Compound	Space group	Functional	Calculated bandgap [eV]	observed
Zn3WN4	Pmn21	DD-RSH-CAM with spin-orbit coupling	4.21	band gap = 4.0 eV (powder, diffuse reflectance)